1. O6 Pb1 Sn1 Ti2 in P4/mmm, at 12 gigapascals: GGA-PBE V/N 11.7 Å^3/atom
2. F6 Ni1 Ti1 in Fm-3m: PET-OMat-S (machine-learned potential) (remark: without LO-TO splitting) highest Γ-point phonon frequency 666 cm-1
3. Mg1 O2 Zn1 in R-3m, uniaxial strain ∥ [11-20]: +1%, transverse dimensions constant: GGA-PBEsol strain energy 0.777 meV/atom, uniaxial normal stress (compression negative) 2.992 GPa
4. Ba2 Hf1 O6 Zr1 in P4/mmm: GGA-PBEsol E_form -3.47 eV per atom
5. Cu2O in Pn-3m: LDA calculated energy gap 0.60 eV [experimental value: band gap = 2.17 eV (cuprite, single crystal, 1.2 K, optical absorption)]
6. Mo1 S3 Se1 W1 in Cm, (100) biaxial strain, ε = +1.5%: r²SCAN+rVV10 conduction-band effective mass 0.52 mₑ
7. Mo1 N3 Ta1 W1 in Amm2: revTPSS calculated energy gap 0.00 eV
8. Ru5 Si3 in Pbam, uniaxial strain ∥ [001]: +2.4%, transverse dimensions constant: GGA-PBE (remark: doubtful) mean density of states in a window of roughly ±0.4 eV centred on EF 0.722 states/eV per atom
9. 2H-aluminum monophosphide: PET-MAD-S 1.6+D3(BJ) (machine-learned potential) V/N 20.3 Å^3/atom
10. PbZnSe2 in P3m1: rVV10 lowest ω_opt(Γ) (< 0 if imaginary) 19.45 cm-1
11. titanium disulphide in P-3m1, uniaxial strain ∥ [1-100]: +2.4%, transverse dimensions constant: LDA lowest ω_opt(Γ) (< 0 if imaginary) 183.6 cm-1
12. Nb2O5 in Pmmn, +1% uniaxial strain along [001]: GGA-PBEsol unit-cell parameter a 3.816 Å, lattice parameter b 12.86 Å, unit cell dimension c 3.992 Å, mass density 4.506 g/cm³, average nearest-neighbour interatomic distance 1.856 Å, shortest Nb–X distance (X in the first shell) 1.779 Å [experimental value: unstrained Nb2O5 (phase not stated): density = 4.47 g/cm³]
13. CaSc2Ge2 in P4mm: GGA-PBE V/N 30.5 Å^3/atom
14. Pt1 Sb1 Sr1 in P-6m2, (0001) biaxial strain, ε = +1.5%: PET-OMat-S (machine-learned potential) V/N 27.9 Å^3/atom
15. C40 chromium disilicide, -1.2% [0001] uniaxial strain: r²SCAN unit-cell parameter a 4.378 Å, unit cell dimension c 6.241 Å, mass density 5.202 g/cm³, average nearest-neighbour interatomic distance 2.433 Å, shortest Si–X distance (X in the first shell) 2.432 Å, distance from silicon to the furthest atom in its first coordination sphere 2.531 Å [experimental value: unstrained CrSi2 (P6222): density = 4.98 g/cm³ (300 K); unstrained CrSi2 (hexagonal, P6222): a = 4.422, c = 6.351 Å]
16. C8 Co1 Mn1 Ta6 in C2/m, (100) biaxial strain, ε = +1%: GGA-PBEsol unit-cell parameter a 11.89 Å, lattice parameter b 4.443 Å, unit cell dimension c 6.413 Å, mass density 13.19 g/cm³, average nearest-neighbour interatomic distance 1.879 Å, shortest Co–X distance (X in the first shell) 2.066 Å
17. Hg4 Pb1 S5 in Imm2, (100) biaxial strain, ε = -2%: LAK calculated direct band gap 1.181 eV
18. hexagonal diamond elemental silicon, (0001) biaxial strain, ε = +3%: GGA-PBEsol strain energy 24.02 meV/atom, mean in-plane stress (negative in compression) 6.115 GPa
19. α-zirconium, +1% [11-20] uniaxial strain: EAM (force field) (remark: without LO-TO splitting) highest Γ-point phonon frequency 181 cm-1
20. Bi1 Sb3 Se6, nanosheet: LDA average nearest-neighbour interatomic distance 2.793 Å, z_max − z_min of the atomic positions 6.872 Å, unit-cell parameter a 3.997 Å, lattice parameter b 6.935 Å, first-shell ⟨d⟩ at the Se site 2.878 Å
21. Pd1 Si2 V1 in Pmc21: RPBE mean density of states in a window of roughly ±0.2 eV centred on EF 0.686 states/eV per atom
22. BaSrHfSnO6 in F-43m: LAK harmonic average of the effective mass of holes over crystal directions 1.233 mₑ
23. C2 Si1 W1 in P3m1, uniaxial strain ∥ [11-20]: -1.5%, transverse dimensions constant: MACE-MPA-0 (machine-learned potential) strain energy 2.858 meV/atom, uniaxial normal stress (compression negative) -5.530 GPa
24. Al4 In2 N5 Sb1 in P3m1, at 1 gigapascals: GGA-PBE mean density of states in a window of roughly ±0.4 eV centred on EF 0.112 states/eV per atom
25. NiAs-type chromium(II) telluride, ε_biax = -3% in the (0001) plane, all other strains zero: GGA-PBEsol calculated energy gap 0.00 eV [experimental value: unstrained CrTe (B8_1 (NiAs type), P63/mmc): band gap = 0 eV (metallic, no gap)]
26. cubic calcium metastannate: WC E_form -2.17 eV per atom
27. Si4 Ti1 V1 Zr2 in Pmm2, at 12 gigapascals: r²SCAN unit-cell parameter a 3.568 Å, lattice parameter b 7.221 Å, unit cell dimension c 4.666 Å, mass density 5.437 g/cm³, average nearest-neighbour interatomic distance 2.522 Å, shortest V–X distance (X in the first shell) 2.455 Å
28. NaAgCl2 in P3m1: TPSS calculated energy gap 2.19 eV
29. Al4 As1 P2 Sb1 in P-42m: MACE-MPA-0 (machine-learned potential) V/N 23.2 Å^3/atom
30. Ca2ZnO3 in Immm: MACE-MPA-0 (machine-learned potential) GH 41.32 GPa, modulus of elasticity (Hill average) 110.9 GPa
31. Cd1 Hg1 S2 in P3m1, -2% [0001] uniaxial strain: PET-MAD-S 1.6 (machine-learned potential) lowest ω_opt(Γ) (< 0 if imaginary) 28.80 cm-1
32. trigonal tellurium in P3221: PET-OMat-S (machine-learned potential) (remark: without LO-TO splitting) highest Γ-point phonon frequency 134 cm-1 [experimental value: highest zone-centre phonon = 141 cm⁻¹ (Raman at room temperature)]